Simulation summary

SnZnAg₂S₃ in Cm by r2SCAN+rVV10 -> net magnetic moment μ 0.00 μ_B/atom
Co₂YLaC₂ in P4̄m2 by r²SCAN -> frequency of the lowest-lying optic mode at the zone centre 100 cm⁻¹, maximum phonon frequency ω_max at the Gamma point (no NAC) 769 cm⁻¹
WHfO₄ in P1̄, no spin by r²SCAN -> E_f -2.84 eV atom⁻¹
Al₇Be₄BO₁₆ in P1 by r²SCAN -> net magnetic moment μ 0.00 μ_B/atom
rock-salt TiC by r²SCAN -> cell volume per atom 10.1 Å³ per atom [expt.: volume = 10.13 Å³/atom (diffraction)]
ScGaN2 in Pna21 by r²SCAN -> net magnetic moment μ 0.00 μ_B/atom
LaCr2Si2 in I4/mmm by r²SCAN -> maximum on-site magnetic moment 3.15 Bohr magnetons, μ0M 0.00 T, absolute spin polarisation at the Fermi level 0.00 %, min(E_non-FM) − EFM -265 meV per magnetic atom
Co₂Mn₃SiO₁₂H₂ in Pm by r2SCAN+rVV10 -> K0 231 GPa
SnPdNi₂O₅ in P1 by r2SCAN+U+rVV10 -> theoretical density 6.76 g/cm3, E_compound − E_competing phases 203 meV atom⁻¹
WY₂N₄ in P2₁/c by r²SCAN -> E_f -1.44 eV atom⁻¹
Mo₂Ru₂Sc₂CdCaBa₈O₂₄ in Pmm2 by r2SCAN+U+rVV10 -> E_f -2.80 eV atom⁻¹
InHg₆AgSi₄O₄F₂₄ in C2 by r²SCAN -> theoretical density 7.01 g/cm3, E_compound − E_competing phases 58 meV atom⁻¹, cohesive energy 3.81 eV atom⁻¹